Computed values

Crystal  Symmetry  Functional  Bulk modulus [GPa]  measured
Co2CuO4  I41/amd  r2SCAN+U  210  -
CoNi5Si3  P21/m  DFT (r2SCAN)  221  -
CdMn2O6W  P-1  r2SCAN+U+rVV10  131  -
Cl6FeMo  P-31m  r2SCAN+U+rVV10  16  -
Al3C3Cr  R3m  DFT-PBEsol  173  -
Cu4O3  I41/amd  DFT (r2SCAN)  140  -
RbKLiAlF6  Pnma  DFT (r2SCAN)  48  -
FeNi3  P63/mmc  DFT (r2SCAN)  213  -
WC-type NW  -  DFT (r2SCAN)  402  bulk modulus 383 GPa
AuC4Ta5  P63/mmc  DFT-PBEsol  286  -
Ni2Mo3Cl14  C2/m  r2SCAN+U+rVV10  22  -
Bi2Ca2ClO12P3  Cm  DFT (r2SCAN)  57  -
SrV2O5  C2/c  r2SCAN+U  61  -
Ba4LiMnO12W2  P3m1  r2SCAN+U  105  -
Pb5SnO8  P21212  r2SCAN+rVV10  45  -
As2BeLa  P4/nmm  DFT (r2SCAN)  77  -